First-principles data

- AgCuS (Cmcm), (100) surface, 5.8 Å film: LDA E_vac − E_VBM 5.71 eV
- InP, (110) face, film 4.2 angstroms in thickness: GGA-PBEsol E_vac − E_VBM 5.39 eV; vs experimental value: ionisation energy 5.68 eV (single crystal, (110) face, photoelectric threshold)
- ordered In0.5Ga0.5P (P3m1, no. 156), (11-20) face, film 8.1 angstroms in thickness: HSE E_vac − E_VBM 5.84 eV
- Y2ScInN4 (I4/mmm), (100) surface, 4.8 Å film: LDA E_vac − E_VBM 3.41 eV
- GaS (R-3m, no. 166), atomically thin sheet, layer count 1: r²SCAN+rVV10 E_vac − E_VBM 6.45 eV; vs experimental value: GaS (P63/mmc): ionisation energy 6.5 eV (ultraviolet photoemission in ultrahigh vacuum)
- pyrite-type ZnSe2, (110) face, film 4.5 angstroms in thickness: HSE E_vac − E_VBM 5.96 eV
- marcasite-type OsP2, (010) face, film 17.7 angstroms in thickness: GGA-PBEsol E_vac − E_VBM 5.49 eV
- GeSi2N4 (P21/m), (010) surface, 7.4 Å film: PBE0@PBE E_vac − E_VBM 7.11 eV
- Li2MgZrO4 (I-4m2, no. 119), (100) face, film 8.4 angstroms in thickness: r²SCAN+D3(BJ)-ATM E_vac − E_VBM 5.52 eV
- alpha-NaFeO2-type KBiS2, (11-20) face, film 8.3 angstroms in thickness: PBEsol+D3(BJ) E_vac − E_VBM 4.40 eV
- rock-salt YN (Fm-3m), (001) surface, 22.1 Å film: SCAN E_vac − E_VBM 3.37 eV
- CuPt-ordered In0.5Ga0.5As (R3m, no. 160), (11-20) face, film 6.3 angstroms in thickness: PBE+D3 E_vac − E_VBM 4.98 eV
- Ge2SiP3 (Cm, no. 8), atomically thin sheet, 2L: LDA E_vac − E_VBM 5.11 eV
- wurtzite ZnO (P63mc), (10-10) surface, 5.6 Å film: PBEsol+D3(BJ) E_vac − E_VBM 5.92 eV; vs experimental value: ionisation energy 8 eV ((10-10) face)
- ScBiSb2Se3Te3 (Pm, no. 6), atomically thin sheet, 2L: PBE+D3(BJ) (remark: doubtful) E_vac − E_VBM 5.49 eV
- wurtzite MgTe, (10-10) face, film 12.0 angstroms in thickness: GGA-PBEsol E_vac − E_VBM 5.95 eV
- ordered AlTe0.5Se0.5, neutral V_Te defect in a sheet, 36-atom host supercell: HSE06@PBE (remark: doubtful) E_vac − E_VBM 5.54 eV
- In2Al3P3As2 (R3m, no. 160), (11-20) face, film 8.1 angstroms in thickness: GGA-PBEsol E_vac − E_VBM 5.44 eV
- HfPtS2Te2, atomically thin sheet: rSCAN (remark: doubtful) E_vac − E_VBM 4.76 eV
- SnGeSe2 (Pmc21), sheet, 2 layers: rev-vdW-DF2 (remark: doubtful) E_vac − E_VBM 4.92 eV
- wurtzite CdSe (P6_3mc, no. 186), (10-10) face, film 7.5 angstroms in thickness: GGA-PBEsol E_vac − E_VBM 5.68 eV; vs experimental value: CdSe (P63mc): ionisation energy 6.6 eV (photoemission threshold)
- ordered MoS1.5Se0.5 (C2/m, no. 12), atomically thin sheet, layer count 1: r²SCAN (remark: doubtful) E_vac − E_VBM 5.76 eV
- SbI3, atomically thin sheet: LDA E_vac − E_VBM 6.05 eV
- Cu3AlIn2O6 (C2/m, no. 12), (010) face, film 4.7 angstroms in thickness: GGA-PBE E_vac − E_VBM 4.14 eV